3R-molybdenum disulfide, -2% [1-100] uniaxial strain by rVV10 => cell volume per atom 18 Å³ per atom; vs observed: unstrained MoS2 (R3m): volume = 17.73 Å³/atom (diffraction)
Nb2Ti2CN3 (space group Imm2, no. 44) by PET-OMat-S (machine-learned potential) => cell volume per atom 11 Å³ per atom
Ba2InGa3 (space group Cm) by HSE06 => cell volume per atom 28 Å³ per atom
Zn3Au2Ni (space group P4/mmm, no. 123) by GGA-PBEsol => cell volume per atom 14 Å³ per atom
HfTiSe6 (space group Pm) by HSE06+D3(BJ) => cell volume per atom 21 Å³ per atom
TlZnAs3O6 (space group R3, no. 146) by OFR2 => cell volume per atom 17 Å³ per atom
Ga3PO7 (space group R3m, no. 160) by LDA => cell volume per atom 11 Å³ per atom; vs observed: volume = 11.06 Å³/atom (293 K, diffraction)
RhSbSe (space group P213) by r²SCAN => cell volume per atom 20 Å³ per atom
InScN2 (space group Cmmm, no. 65) by GGA-PBEsol => cell volume per atom 12 Å³ per atom
Li2NaRbSe2 (space group P4mm, no. 99) by r2SCAN+D3(BJ) => cell volume per atom 24 Å³ per atom
B4PBiSb2 (space group R3m, no. 160) by r²SCAN => cell volume per atom 17 Å³ per atom
B3As2Sb (space group I-4m2), -1% biaxial strain in the (001) plane by GGA-PBEsol => cell volume per atom 15 Å³ per atom